First-principles data

With HSE06, we obtain for rock-salt calcium monotelluride a calculated band gap of 2.3 eV. As measured, it has an optical gap of 4.1 eV.
With r2SCAN, we obtain for Cd7B4O12 (P21/c) a bulk modulus of 93 GPa.
With G₀W₀@r2SCAN, we obtain for TlHo2As3O12 (I41/a) (remark: 4f levels left out) a calculated band gap by G0W0 of 4.05 eV.
Calculations on the (100) surface of AcAsSe (Pnma) with r2SCAN yield a surface energy of 0.6 J/m².
Calculations on Ta2Te2O11 (Imm2) with r2SCAN yield a net magnetic moment of 0.0 μB per atom.
Calculations on a (110)-oriented Be2Cu surface (Fd-3m) (slab: large) with r2SCAN yield an adsorption energy of Cl by r2SCAN of -1.86 eV, an adsorption energy of OH by r2SCAN of -1.72 eV and an adsorption energy of Cl less that of OH by r2SCAN of -0.14 eV.
Calculations on Si5O9Te (P21) with r2SCAN yield a density of 2.80 g/cm³, an energy above competing phases of 44 meV/atom and a cohesive energy of 6.10 eV/atom.
Calculations on a (110)-oriented Al2InP3 surface (Cmc21) (against: GaAs) with r2SCAN yield a semilocal ionisation energy of 5.66 eV and a semilocal electron affinity of 3.53 eV.